Relaxed structures from a DFT study of Ni on Bi's site in Bi2Te3 (R-3m)

They can include metastable forms and reference structures, such as a clean host or a free molecule. Learned potentials proposed many of the starting structures, and made any amorphous part.

A periodic cell (Bi19NiTe30, charge -1, atomic moments summing to 1.7 μB), relaxed in r2SCAN+rVV10:
50
Lattice="-10.9873 3.8061 0 -2.1975 6.3435 -10.4599 -2.1975 -8.8809 -10.4599" pbc="T T T"
Te -4.402 -2.533 -20.912
Bi -8.751 0.035 -18.882
Bi -13.187 0 -18.831
Te -10.975 -1.275 -17.122
Te -6.597 -1.285 -17.123
Te -13.184 2.526 -17.131
Te -4.363 -2.488 -14.27
Te -6.571 1.338 -14.26
Te -13.164 -2.503 -14.24
Te -8.753 -2.494 -14.233
Te -10.917 1.297 -14.198
Te -13.193 5.132 -14.23
Te -8.815 5.096 -14.224
Bi -10.977 -3.8 -12.493
Bi -6.559 -3.789 -12.498
Bi -13.161 0.009 -12.509
Bi -8.742 0.017 -12.497
Bi -4.403 0.016 -12.503
Bi -6.625 3.84 -12.493
Bi -13.2 7.646 -12.485
Bi -11.038 3.821 -12.435
Te -8.783 -5.079 -10.468
Te -10.974 -1.261 -10.482
Te -8.799 2.561 -10.452
Te -6.41 -1.386 -10.352
Te -2.288 -1.292 -10.402
Te -4.41 2.532 -10.446
Te -6.592 6.344 -10.45
Te -10.992 6.35 -10.443
Te -4.391 -4.859 -10.337
Ni -4.451 -2.583 -8.569
Bi -2.208 -6.292 -8.413
Bi -8.726 -2.554 -8.413
Bi -6.601 1.178 -8.393
Bi -2.254 1.187 -8.405
Bi -11.065 1.261 -8.413
Bi -8.789 5.058 -8.376
Bi -4.395 5.051 -8.375
Te -6.347 -3.702 -6.948
Te -2.494 -3.67 -6.95
Te -4.432 -0.372 -6.936
Te -8.84 -0.059 -6.658
Te -2.222 3.74 -6.652
Te -6.601 3.733 -6.643
Te -11.023 3.756 -6.65
Te -2.194 -1.193 -3.764
Te -8.77 2.569 -3.785
Te -4.369 2.551 -3.804
Bi -6.592 1.268 -2.044
Bi -2.199 1.312 -2.028

A periodic cell (Bi19NiTe30, charge +1), relaxed in r2SCAN+rVV10 with forces of up to 0.17 eV/Å left:
50
Lattice="-10.9873 3.8061 0 -2.1975 6.3435 -10.4599 -2.1975 -8.8809 -10.4599" pbc="T T T"
Te -4.407 -2.526 -20.891
Bi -8.759 -0.01 -18.893
Bi -13.181 0.025 -18.802
Te -6.603 -1.292 -17.109
Te -10.973 -1.242 -17.077
Te -13.184 2.545 -17.112
Te -8.775 -2.482 -14.263
Te -4.356 -2.483 -14.289
Te -6.583 1.338 -14.254
Te -13.184 -2.519 -14.234
Te -10.92 1.313 -14.195
Te -13.175 5.129 -14.229
Te -8.824 5.068 -14.192
Bi -10.98 -3.801 -12.487
Bi -6.583 -3.782 -12.545
Bi -13.172 -0.001 -12.537
Bi -8.802 0.031 -12.534
Bi -4.399 0.02 -12.498
Bi -6.584 3.81 -12.465
Bi -10.984 3.887 -12.463
Bi -13.185 7.636 -12.465
Te -8.783 -5.082 -10.471
Te -10.979 -1.266 -10.474
Te -4.402 -4.873 -10.362
Te -4.404 2.526 -10.427
Te -8.785 2.564 -10.408
Te -10.989 6.343 -10.404
Te -6.598 6.348 -10.409
Te -6.302 -1.45 -10.282
Te -2.488 -1.41 -10.253
Ni -4.407 -2.538 -8.76
Bi -2.22 -6.338 -8.446
Bi -8.747 -2.519 -8.427
Bi -6.623 1.215 -8.392
Bi -2.204 1.231 -8.396
Bi -11.043 1.291 -8.424
Bi -4.391 5.04 -8.34
Bi -8.777 5.068 -8.314
Te -6.157 -3.564 -7.106
Te -2.654 -3.572 -7.103
Te -4.419 -0.523 -7.03
Te -8.866 -0.053 -6.643
Te -6.587 3.713 -6.6
Te -2.213 3.749 -6.618
Te -11.021 3.758 -6.621
Te -2.189 -1.238 -3.775
Te -4.374 2.524 -3.805
Te -8.769 2.562 -3.769
Bi -6.587 1.306 -1.999
Bi -2.198 1.272 -2.024

A periodic cell (Bi19NiTe30, charge +1, atomic moments summing to 1.5 μB), relaxed in r2SCAN+rVV10:
50
Lattice="-10.9873 3.8061 0 -2.1975 6.3435 -10.4599 -2.1975 -8.8809 -10.4599" pbc="T T T"
Te -4.403 -2.533 -20.905
Bi -8.721 -0.01 -18.904
Bi -13.162 0.009 -18.823
Te -6.573 -1.281 -17.128
Te -10.94 -1.247 -17.109
Te -13.176 2.537 -17.136
Te -13.172 -2.523 -14.261
Te -8.761 -2.511 -14.259
Te -4.359 -2.494 -14.284
Te -6.572 1.319 -14.256
Te -10.931 1.299 -14.223
Te -13.203 5.117 -14.227
Te -8.842 5.075 -14.211
Bi -13.181 -0.025 -12.553
Bi -8.806 0.017 -12.576
Bi -10.989 -3.808 -12.491
Bi -6.563 -3.819 -12.541
Bi -4.408 -0.007 -12.487
Bi -6.619 3.808 -12.478
Bi -10.997 3.865 -12.468
Bi -13.223 7.629 -12.482
Te -8.772 -5.079 -10.472
Te -10.956 -1.259 -10.482
Te -4.376 -4.948 -10.411
Te -4.421 2.521 -10.432
Te -8.807 2.558 -10.429
Te -11.013 6.336 -10.435
Te -6.597 6.341 -10.426
Te -2.45 -1.387 -10.255
Te -6.283 -1.446 -10.229
Ni -4.39 -2.499 -8.675
Bi -2.202 -6.328 -8.471
Bi -8.718 -2.512 -8.409
Bi -6.6 1.218 -8.352
Bi -11.053 1.287 -8.428
Bi -4.38 5.044 -8.351
Bi -2.241 1.224 -8.346
Bi -8.783 5.054 -8.349
Te -6.183 -3.6 -7.067
Te -2.625 -3.595 -7.063
Te -4.434 -0.297 -6.854
Te -8.862 -0.049 -6.639
Te -11.021 3.751 -6.632
Te -6.596 3.752 -6.614
Te -2.191 3.771 -6.623
Te -2.221 -1.222 -3.771
Te -4.398 2.529 -3.81
Te -8.788 2.554 -3.77
Bi -6.612 1.298 -1.995
Bi -2.211 1.317 -2.029

A periodic cell (Bi19NiTe30, charge -3), relaxed in r2SCAN+rVV10:
50
Lattice="-10.9873 3.8061 0 -2.1975 6.3435 -10.4599 -2.1975 -8.8809 -10.4599" pbc="T T T"
Bi -8.794 0.101 -18.851
Bi -13.229 -0.03 -18.85
Te -6.63 -1.27 -17.152
Te -13.26 2.553 -17.189
Te -11.018 -1.328 -17.142
Te -13.192 -2.54 -14.288
Te -8.803 -2.504 -14.288
Te -4.407 -2.47 -14.292
Te -11.029 1.307 -14.255
Te -6.615 1.324 -14.295
Te -13.173 5.102 -14.247
Te -8.746 5.098 -14.231
Bi -11.011 -3.78 -12.516
Bi -6.595 -3.797 -12.535
Bi -13.183 -0.003 -12.531
Bi -8.746 -0.007 -12.498
Bi -4.444 0.005 -12.515
Bi -10.976 3.799 -12.482
Bi -6.588 3.818 -12.466
Bi -13.212 7.604 -12.506
Te -2.269 -1.294 -10.57
Te -8.817 -5.062 -10.494
Te -4.449 -5.013 -10.502
Te -11.02 -1.253 -10.51
Te -6.605 -1.28 -10.534
Te -8.777 2.515 -10.457
Te -6.59 6.316 -10.462
Te -2.216 6.331 -10.47
Te -4.385 2.5 -10.419
Te -10.976 6.327 -10.442
Bi -2.239 -6.249 -8.463
Bi -8.735 -2.561 -8.362
Bi -6.532 1.117 -8.362
Bi -11.166 1.278 -8.351
Bi -8.781 5.034 -8.404
Bi -4.375 5.036 -8.371
Bi -2.267 1.036 -8.307
Ni -2.9 -1.642 -8.189
Te -2.429 -3.727 -6.813
Te -6.605 -3.833 -6.735
Te -4.385 -0.299 -6.677
Te -6.594 3.702 -6.661
Te -8.782 -0.08 -6.632
Te -10.956 3.744 -6.594
Te -2.208 3.817 -6.611
Te -2.182 -1.255 -3.779
Te -8.768 2.546 -3.778
Te -4.382 2.547 -3.819
Bi -6.597 1.261 -2
Bi -2.214 1.367 -1.991

A periodic cell (Bi19NiTe30, charge -2, atomic moments summing to 0.9 μB), relaxed in r2SCAN+rVV10 with forces of up to 0.22 eV/Å left:
50
Lattice="-10.9873 3.8061 0 -2.1975 6.3435 -10.4599 -2.1975 -8.8809 -10.4599" pbc="T T T"
Bi -13.193 -0.013 -18.904
Bi -8.747 0.075 -18.917
Te -10.985 -1.272 -17.17
Te -6.601 -1.271 -17.175
Te -13.193 2.54 -17.208
Te -13.163 -2.474 -14.305
Te -8.757 -2.47 -14.31
Te -4.363 -2.459 -14.321
Te -10.97 1.336 -14.26
Te -6.552 1.343 -14.305
Te -13.136 5.12 -14.246
Bi -10.972 -3.766 -12.563
Bi -6.555 -3.769 -12.551
Bi -13.137 0.034 -12.573
Bi -8.696 0.006 -12.507
Bi -4.379 0.019 -12.536
Bi -6.588 3.859 -12.549
Bi -13.21 7.647 -12.547
Bi -11.036 3.779 -12.422
Te -8.791 -5.051 -10.512
Te -13.178 -5.045 -10.499
Te -4.406 -4.972 -10.49
Te -6.558 -1.274 -10.54
Te -2.218 -1.258 -10.488
Te -10.984 -1.238 -10.533
Te -8.751 2.544 -10.464
Te -4.391 2.543 -10.478
Te -10.986 6.355 -10.459
Te -6.594 6.371 -10.486
Bi -2.196 -6.273 -8.451
Bi -8.719 -2.554 -8.473
Bi -6.545 1.147 -8.388
Bi -2.256 1.136 -8.412
Bi -11.027 1.246 -8.431
Bi -8.79 5.062 -8.44
Bi -4.39 5.06 -8.444
Ni -4.379 -2.698 -7.389
Te -6.531 -3.758 -6.77
Te -2.259 -3.779 -6.724
Te -4.401 -0.295 -6.723
Te -8.812 -0.055 -6.693
Te -11.002 3.748 -6.679
Te -6.587 3.732 -6.7
Te -2.225 3.749 -6.707
Te -6.591 -1.221 -3.804
Te -2.18 -1.193 -3.81
Te -8.773 2.587 -3.839
Te -4.367 2.578 -3.844
Bi -6.597 1.269 -2.092
Bi -2.193 1.42 -2.005

A periodic cell (Bi19NiTe30, atomic moments summing to 0.9 μB), relaxed in r2SCAN+rVV10:
50
Lattice="-10.9873 3.8061 0 -2.1975 6.3435 -10.4599 -2.1975 -8.8809 -10.4599" pbc="T T T"
Te -4.404 -2.513 -20.894
Bi -8.766 0.015 -18.858
Bi -13.187 0.008 -18.816
Te -10.975 -1.274 -17.103
Te -6.593 -1.293 -17.111
Te -13.206 2.532 -17.117
Te -4.355 -2.488 -14.27
Te -6.571 1.337 -14.256
Te -13.159 -2.507 -14.236
Te -8.751 -2.498 -14.242
Te -10.923 1.317 -14.226
Te -13.197 5.142 -14.213
Te -8.8 5.107 -14.236
Bi -8.804 0.045 -12.563
Bi -10.974 -3.8 -12.483
Bi -6.564 -3.791 -12.514
Bi -13.158 0.006 -12.513
Bi -4.4 0.017 -12.489
Bi -6.625 3.837 -12.487
Bi -13.182 7.642 -12.461
Bi -11.026 3.849 -12.433
Te -8.778 -5.081 -10.458
Te -10.959 -1.26 -10.473
Te -2.251 -1.27 -10.436
Te -4.411 2.532 -10.437
Te -8.793 2.551 -10.437
Te -10.981 6.348 -10.433
Te -6.585 6.347 -10.44
Te -4.385 -4.798 -10.29
Te -6.302 -1.455 -10.237
Ni -4.48 -2.588 -8.655
Bi -2.228 -6.312 -8.438
Bi -8.751 -2.56 -8.387
Bi -6.622 1.186 -8.396
Bi -2.224 1.203 -8.425
Bi -11.06 1.286 -8.438
Bi -4.396 5.042 -8.354
Bi -8.772 5.058 -8.353
Te -2.646 -3.575 -7.062
Te -4.422 -0.481 -7.012
Te -6.353 -3.711 -6.925
Te -8.864 -0.049 -6.655
Te -11.019 3.76 -6.652
Te -6.593 3.721 -6.622
Te -2.219 3.728 -6.64
Te -2.181 -1.215 -3.76
Te -4.358 2.549 -3.812
Te -8.769 2.568 -3.772
Bi -2.192 1.268 -2.056
Bi -6.578 1.273 -2.041

A periodic cell (Bi19NiTe30, atomic moments summing to 2.3 μB), relaxed in r2SCAN+rVV10:
50
Lattice="-10.9873 3.8061 0 -2.1975 6.3435 -10.4599 -2.1975 -8.8809 -10.4599" pbc="T T T"
Bi -8.721 0.012 -18.883
Bi -13.167 -0.006 -18.831
Te -10.953 -1.266 -17.116
Te -6.572 -1.284 -17.118
Te -13.161 2.522 -17.126
Te -4.364 -2.495 -14.278
Te -6.578 1.327 -14.265
Te -13.172 -2.514 -14.249
Te -8.755 -2.507 -14.235
Te -10.922 1.291 -14.208
Te -13.202 5.122 -14.238
Te -8.836 5.09 -14.22
Bi -10.988 -3.805 -12.491
Bi -6.557 -3.797 -12.501
Bi -13.161 -0.006 -12.53
Bi -8.75 0.001 -12.514
Bi -4.408 0.005 -12.514
Bi -6.645 3.824 -12.497
Bi -13.22 7.636 -12.488
Bi -11.054 3.819 -12.438
Te -8.775 -5.079 -10.466
Te -10.965 -1.262 -10.483
Te -8.804 2.568 -10.451
Te -11.001 6.348 -10.451
Te -2.206 6.344 -10.455
Te -2.315 -1.304 -10.385
Te -4.42 2.532 -10.445
Te -6.599 6.349 -10.447
Te -4.371 -4.849 -10.322
Te -6.393 -1.38 -10.332
Ni -4.444 -2.568 -8.562
Bi -2.182 -6.311 -8.419
Bi -8.711 -2.535 -8.406
Bi -6.605 1.197 -8.386
Bi -2.253 1.195 -8.401
Bi -11.058 1.27 -8.419
Bi -4.379 5.046 -8.37
Bi -8.785 5.057 -8.365
Te -6.321 -3.686 -6.958
Te -2.484 -3.673 -6.964
Te -4.437 -0.345 -6.919
Te -8.844 -0.048 -6.654
Te -11.023 3.758 -6.651
Te -6.597 3.748 -6.637
Te -2.205 3.749 -6.647
Te -2.218 -1.186 -3.766
Te -8.793 2.564 -3.789
Te -4.386 2.557 -3.804
Bi -6.614 1.286 -2.033
Bi -2.216 1.319 -2.029

A periodic cell (Bi19NiTe30, charge +1), relaxed in r2SCAN+rVV10 with forces of up to 0.17 eV/Å left:
50
Lattice="-10.9873 3.8061 0 -2.1975 6.3435 -10.4599 -2.1975 -8.8809 -10.4599" pbc="T T T"
Te -4.408 -2.525 -20.886
Bi -8.765 -0.015 -18.888
Bi -13.184 0.025 -18.796
Te -6.603 -1.289 -17.11
Te -10.979 -1.249 -17.069
Te -13.19 2.546 -17.11
Te -8.778 -2.487 -14.268
Te -4.36 -2.483 -14.283
Te -13.188 -2.513 -14.234
Te -10.921 1.309 -14.197
Te -6.579 1.329 -14.249
Te -13.171 5.119 -14.225
Te -8.817 5.075 -14.187
Bi -10.986 -3.798 -12.485
Bi -6.583 -3.781 -12.538
Bi -13.177 -0.002 -12.532
Bi -8.804 0.024 -12.54
Bi -4.399 0.016 -12.488
Bi -6.573 3.806 -12.472
Bi -10.975 3.888 -12.466
Bi -13.196 7.633 -12.478
Te -8.788 -5.077 -10.466
Te -10.983 -1.266 -10.471
Te -4.412 -4.967 -10.424
Te -4.406 2.524 -10.42
Te -8.784 2.556 -10.397
Te -10.996 6.333 -10.393
Te -6.604 6.35 -10.4
Te -6.293 -1.455 -10.257
Te -2.506 -1.42 -10.223
Ni -4.41 -2.504 -8.713
Bi -2.221 -6.337 -8.451
Bi -8.747 -2.513 -8.416
Bi -6.629 1.224 -8.379
Bi -2.206 1.23 -8.379
Bi -11.052 1.289 -8.415
Bi -4.393 5.044 -8.334
Bi -8.787 5.061 -8.312
Te -6.163 -3.556 -7.1
Te -2.664 -3.572 -7.092
Te -4.426 -0.509 -6.987
Te -8.868 -0.052 -6.631
Te -6.588 3.72 -6.595
Te -11.027 3.753 -6.609
Te -2.216 3.753 -6.611
Te -2.187 -1.259 -3.785
Te -4.38 2.527 -3.797
Te -8.773 2.563 -3.765
Bi -6.59 1.312 -1.989
Bi -2.201 1.291 -2.002

A periodic cell (Bi19NiTe30, atomic moments summing to 0.9 μB), relaxed in r2SCAN+rVV10 with forces of up to 0.21 eV/Å left:
50
Lattice="-10.9873 3.8061 0 -2.1975 6.3435 -10.4599 -2.1975 -8.8809 -10.4599" pbc="T T T"
Bi -8.76 0.012 -18.859
Bi -13.174 0.021 -18.805
Te -10.967 -1.261 -17.084
Te -6.577 -1.28 -17.106
Te -13.186 2.547 -17.106
Te -8.745 -2.481 -14.254
Te -4.343 -2.477 -14.268
Te -6.559 1.352 -14.259
Te -13.148 -2.51 -14.232
Te -10.909 1.336 -14.226
Te -13.182 5.15 -14.225
Bi -8.793 0.056 -12.563
Bi -10.954 -3.794 -12.483
Bi -6.563 -3.775 -12.512
Bi -13.142 0.011 -12.523
Bi -4.383 0.035 -12.494
Bi -6.606 3.855 -12.497
Bi -13.171 7.653 -12.453
Bi -11.014 3.869 -12.414
Te -8.765 -5.073 -10.452
Te -10.952 -1.254 -10.48
Te -2.213 -1.248 -10.467
Te -13.174 -5.045 -10.43
Te -4.397 2.546 -10.435
Te -8.765 2.565 -10.43
Te -10.956 6.369 -10.421
Te -6.573 6.354 -10.431
Te -4.383 -4.77 -10.279
Te -6.265 -1.46 -10.223
Ni -4.506 -2.607 -8.639
Bi -2.215 -6.301 -8.435
Bi -8.744 -2.552 -8.404
Bi -6.601 1.186 -8.393
Bi -2.208 1.213 -8.44
Bi -11.04 1.291 -8.445
Bi -4.385 5.046 -8.348
Bi -8.756 5.069 -8.336
Te -2.649 -3.55 -7.089
Te -4.398 -0.518 -7.04
Te -6.349 -3.697 -6.927
Te -8.851 -0.039 -6.66
Te -11.004 3.766 -6.653
Te -6.574 3.726 -6.607
Te -2.206 3.736 -6.638
Te -6.561 -1.211 -3.798
Te -2.163 -1.195 -3.77
Te -8.755 2.571 -3.771
Te -4.339 2.558 -3.802
Bi -6.559 1.278 -2.044
Bi -2.178 1.281 -2.032

A periodic cell (Bi19NiTe30, charge -2, atomic moments summing to 0.9 μB), relaxed in r2SCAN+rVV10:
50
Lattice="-10.9873 3.8061 0 -2.1975 6.3435 -10.4599 -2.1975 -8.8809 -10.4599" pbc="T T T"
Bi -13.204 -0.014 -18.854
Bi -8.769 0.061 -18.844
Te -11 -1.289 -17.134
Te -6.609 -1.28 -17.108
Te -13.212 2.528 -17.134
Te -4.379 -2.473 -14.257
Te -10.954 1.336 -14.257
Te -6.571 1.349 -14.265
Te -8.793 5.128 -14.254
Te -13.166 -2.472 -14.231
Te -8.751 -2.474 -14.236
Te -13.184 5.164 -14.239
Bi -10.974 -3.767 -12.499
Bi -6.562 -3.773 -12.471
Bi -13.164 0.034 -12.487
Bi -8.738 0.028 -12.481
Bi -4.404 0.028 -12.504
Bi -11.061 3.788 -12.453
Bi -6.644 3.858 -12.499
Bi -13.196 7.658 -12.484
Te -2.202 -8.853 -10.452
Te -8.788 -5.064 -10.458
Te -6.559 -1.281 -10.479
Te -10.98 -1.244 -10.474
Te -2.202 -1.226 -10.475
Te -8.797 2.566 -10.467
Te -4.406 2.555 -10.451
Te -6.588 6.366 -10.456
Te -10.977 6.376 -10.445
Te -4.402 -4.719 -10.242
Bi -2.223 -6.273 -8.396
Bi -8.744 -2.58 -8.383
Bi -6.584 1.145 -8.403
Bi -2.271 1.177 -8.409
Bi -11.078 1.254 -8.397
Bi -8.799 5.058 -8.389
Bi -4.401 5.058 -8.382
Ni -4.499 -2.772 -8.11
Te -4.419 -0.434 -6.957
Te -6.493 -3.782 -6.78
Te -2.427 -3.712 -6.831
Te -8.832 -0.051 -6.66
Te -6.606 3.731 -6.661
Te -2.234 3.741 -6.658
Te -11.033 3.765 -6.654
Te -8.773 2.595 -3.789
Te -4.356 2.582 -3.791
Te -2.185 -1.144 -3.742
Bi -6.601 1.265 -2.049
Bi -2.198 1.354 -2.003

A periodic cell (Bi19NiTe30, charge -2, atomic moments summing to 0.9 μB), relaxed in r2SCAN+rVV10 with forces of up to 0.15 eV/Å left:
50
Lattice="-10.9873 3.8061 0 -2.1975 6.3435 -10.4599 -2.1975 -8.8809 -10.4599" pbc="T T T"
Bi -13.182 -0.008 -18.848
Bi -8.748 0.058 -18.848
Te -10.971 -1.293 -17.135
Te -6.579 -1.28 -17.119
Te -13.185 2.522 -17.121
Te -4.345 -2.49 -14.255
Te -6.543 1.333 -14.261
Te -8.767 5.114 -14.256
Te -13.136 -2.487 -14.239
Te -8.725 -2.487 -14.235
Te -10.871 1.317 -14.248
Te -13.179 5.142 -14.233
Bi -10.955 -3.784 -12.5
Bi -6.539 -3.791 -12.473
Bi -13.137 0.01 -12.487
Bi -8.718 0.026 -12.503
Bi -4.388 0.008 -12.488
Bi -6.623 3.851 -12.497
Bi -13.186 7.649 -12.487
Bi -11.034 3.792 -12.43
Te -13.169 -5.058 -10.454
Te -8.767 -5.072 -10.46
Te -10.947 -1.259 -10.475
Te -13.17 2.565 -10.474
Te -8.774 2.558 -10.465
Te -6.561 6.354 -10.462
Te -4.391 2.542 -10.447
Te -10.962 6.368 -10.447
Te -4.362 -4.8 -10.314
Te -6.388 -1.387 -10.333
Bi -2.204 -6.267 -8.404
Ni -4.583 -2.67 -8.362
Bi -8.723 -2.578 -8.379
Bi -6.576 1.148 -8.389
Bi -2.252 1.182 -8.402
Bi -11.078 1.255 -8.4
Bi -8.775 5.053 -8.39
Bi -4.379 5.053 -8.38
Te -4.402 -0.426 -6.969
Te -2.524 -3.653 -6.938
Te -6.447 -3.778 -6.809
Te -8.828 -0.056 -6.651
Te -6.586 3.742 -6.651
Te -2.211 3.737 -6.652
Te -11.008 3.76 -6.655
Te -8.754 2.579 -3.786
Te -4.339 2.562 -3.796
Te -2.17 -1.166 -3.749
Bi -6.583 1.25 -2.046
Bi -2.178 1.34 -2.009

A periodic cell (Bi19NiTe30, charge -3), relaxed in r2SCAN+rVV10 with forces of up to 0.11 eV/Å left:
50
Lattice="-10.9873 3.8061 0 -2.1975 6.3435 -10.4599 -2.1975 -8.8809 -10.4599" pbc="T T T"
Bi -13.218 -0.06 -18.835
Bi -8.789 0.064 -18.808
Te -11.039 -1.356 -17.095
Te -6.624 -1.303 -17.072
Te -13.202 2.464 -17.134
Te -4.376 -2.592 -14.296
Te -6.635 1.291 -14.283
Te -13.197 -2.558 -14.215
Te -8.787 -2.522 -14.204
Te -11.015 1.26 -14.198
Te -13.16 5.062 -14.223
Te -8.832 5.067 -14.206
Bi -4.424 -0.063 -12.554
Bi -6.554 -3.861 -12.503
Bi -11.008 -3.824 -12.463
Bi -13.173 -0.034 -12.473
Bi -6.67 3.788 -12.486
Bi -13.23 7.581 -12.497
Bi -8.734 -0.027 -12.424
Bi -11.099 3.715 -12.367
Te -11.002 -1.3 -10.456
Te -6.534 -1.331 -10.479
Te -8.797 -5.106 -10.439
Te -4.435 -5.085 -10.446
Te -2.289 -1.327 -10.416
Te -8.839 2.496 -10.412
Te -4.436 2.509 -10.42
Te -10.993 6.314 -10.419
Te -6.624 6.265 -10.419
Te -2.227 6.283 -10.445
Ni -4.422 0.074 -9.627
Bi -2.202 -6.282 -8.326
Bi -8.703 -2.623 -8.335
Bi -11.107 1.157 -8.276
Bi -6.593 1.227 -8.287
Bi -2.269 1.197 -8.3
Bi -8.831 4.999 -8.335
Bi -4.42 5.06 -8.321
Te -4.444 -0.318 -6.948
Te -6.582 -3.87 -6.693
Te -2.292 -3.884 -6.644
Te -8.844 -0.137 -6.599
Te -11.009 3.65 -6.556
Te -2.251 3.79 -6.579
Te -6.623 3.803 -6.539
Te -2.234 -1.29 -3.763
Te -8.773 2.527 -3.752
Te -4.393 2.471 -3.797
Bi -6.613 1.205 -1.999
Bi -2.232 1.311 -1.941

A periodic cell (Bi19NiTe30, charge -1, atomic moments summing to 1.7 μB), relaxed in r2SCAN+rVV10:
50
Lattice="-10.9873 3.8061 0 -2.1975 6.3435 -10.4599 -2.1975 -8.8809 -10.4599" pbc="T T T"
Bi -8.736 0.044 -18.894
Bi -13.177 0.008 -18.841
Te -10.961 -1.265 -17.13
Te -6.584 -1.277 -17.133
Te -13.172 2.534 -17.148
Te -13.164 -2.495 -14.254
Te -4.354 -2.485 -14.283
Te -6.56 1.334 -14.26
Te -8.743 -2.484 -14.246
Te -10.914 1.304 -14.203
Te -13.175 5.129 -14.234
Te -8.823 5.087 -14.214
Bi -10.97 -3.787 -12.51
Bi -6.551 -3.783 -12.511
Bi -13.153 0.014 -12.519
Bi -8.732 0.023 -12.504
Bi -4.389 0.015 -12.509
Bi -6.607 3.841 -12.498
Bi -13.198 7.652 -12.501
Bi -11.024 3.823 -12.445
Te -13.18 -5.066 -10.466
Te -8.776 -5.074 -10.481
Te -10.964 -1.257 -10.494
Te -4.398 2.536 -10.455
Te -8.791 2.562 -10.454
Te -6.587 6.348 -10.453
Te -4.383 -4.909 -10.39
Te -6.403 -1.375 -10.374
Te -2.339 -1.328 -10.356
Te -10.986 6.351 -10.446
Ni -4.398 -2.531 -8.589
Bi -2.194 -6.289 -8.432
Bi -8.705 -2.541 -8.425
Bi -6.589 1.194 -8.397
Bi -2.24 1.2 -8.406
Bi -11.054 1.266 -8.42
Bi -8.786 5.068 -8.383
Bi -4.385 5.061 -8.385
Te -6.311 -3.683 -6.98
Te -2.485 -3.67 -6.965
Te -4.42 -0.345 -6.93
Te -8.829 -0.055 -6.665
Te -6.594 3.743 -6.654
Te -11.018 3.757 -6.655
Te -2.214 3.755 -6.659
Te -2.186 -1.198 -3.775
Te -8.764 2.573 -3.796
Te -4.363 2.555 -3.809
Bi -6.586 1.28 -2.041
Bi -2.192 1.33 -2.026

A periodic cell (Bi19NiTe30, charge -3), relaxed in r2SCAN+rVV10:
50
Lattice="-10.9873 3.8061 0 -2.1975 6.3435 -10.4599 -2.1975 -8.8809 -10.4599" pbc="T T T"
Bi -13.191 -0.007 -18.925
Bi -8.746 0.098 -18.893
Te -10.993 -1.281 -17.189
Te -6.601 -1.278 -17.177
Te -13.185 2.531 -17.212
Te -13.167 -2.478 -14.296
Te -8.759 -2.473 -14.295
Te -4.359 -2.47 -14.299
Te -10.961 1.319 -14.269
Te -6.545 1.323 -14.293
Te -13.143 5.118 -14.264
Bi -10.977 -3.763 -12.557
Bi -13.215 7.649 -12.556
Bi -6.548 -3.767 -12.525
Bi -13.137 0.03 -12.537
Bi -8.696 0.009 -12.498
Bi -4.367 0.018 -12.529
Bi -6.597 3.862 -12.541
Bi -11.022 3.765 -12.438
Te -8.784 -5.052 -10.519
Te -4.393 -4.987 -10.507
Te -10.973 -1.26 -10.534
Te -6.551 -1.27 -10.541
Te -13.186 2.546 -10.499
Te -8.776 2.543 -10.482
Te -4.39 2.536 -10.488
Te -6.6 6.348 -10.51
Te -10.988 6.362 -10.485
Bi -8.809 5.058 -8.461
Bi -4.393 5.075 -8.463
Bi -2.185 -6.262 -8.426
Bi -8.675 -2.572 -8.443
Bi -11.061 1.215 -8.404
Bi -6.531 1.174 -8.379
Bi -2.282 1.154 -8.405
Ni -4.375 -2.6 -7.288
Te -6.44 -3.761 -6.773
Te -2.34 -3.778 -6.733
Te -4.41 -0.259 -6.729
Te -8.803 -0.061 -6.695
Te -11.02 3.738 -6.686
Te -6.597 3.758 -6.716
Te -2.223 3.765 -6.728
Te -6.579 -1.226 -3.818
Te -2.189 -1.205 -3.825
Te -8.775 2.582 -3.844
Te -4.369 2.58 -3.836
Bi -6.608 1.26 -2.092
Bi -2.201 1.406 -2.011
Te -10.984 3.821 -0.061

A periodic cell (Bi19NiTe30, atomic moments summing to 0.9 μB), relaxed in r2SCAN+rVV10 with forces of up to 0.19 eV/Å left:
50
Lattice="-10.9873 3.8061 0 -2.1975 6.3435 -10.4599 -2.1975 -8.8809 -10.4599" pbc="T T T"
Bi -8.74 0.015 -18.938
Bi -13.177 0.037 -18.838
Te -13.193 2.562 -17.153
Te -6.594 -1.269 -17.147
Te -10.955 -1.232 -17.115
Te -13.163 -2.506 -14.279
Te -8.755 -2.487 -14.275
Te -4.35 -2.478 -14.271
Te -6.566 1.303 -14.253
Te -10.917 1.299 -14.19
Te -13.157 5.091 -14.223
Te -8.804 5.059 -14.221
Bi -10.978 -3.793 -12.52
Bi -6.564 -3.81 -12.545
Bi -13.178 -0.023 -12.524
Bi -8.784 0.023 -12.541
Bi -4.387 0.008 -12.466
Bi -6.556 3.809 -12.504
Bi -10.95 3.877 -12.453
Bi -13.207 7.629 -12.512
Te -4.402 -5.115 -10.558
Te -8.781 -5.07 -10.492
Te -10.967 -1.272 -10.491
Te -4.396 2.528 -10.427
Te -8.766 2.556 -10.417
Te -10.987 6.343 -10.422
Te -6.591 6.333 -10.439
Te -6.256 -1.444 -10.231
Te -2.499 -1.409 -10.207
Ni -4.389 -2.349 -8.596
Bi -2.226 -6.31 -8.498
Bi -8.709 -2.504 -8.425
Bi -11.049 1.295 -8.43
Bi -2.217 1.254 -8.353
Bi -8.783 5.075 -8.371
Bi -4.388 5.064 -8.371
Bi -6.587 1.241 -8.344
Te -6.136 -3.565 -7.108
Te -2.65 -3.569 -7.102
Te -4.403 -0.264 -6.842
Te -8.848 -0.052 -6.639
Te -11.007 3.754 -6.635
Te -6.593 3.766 -6.618
Te -2.203 3.791 -6.627
Te -2.175 -1.313 -3.839
Te -4.386 2.531 -3.83
Te -8.767 2.557 -3.788
Bi -6.588 1.298 -2.017
Bi -2.195 1.303 -2.049
Te -0.002 0.004 -0.004
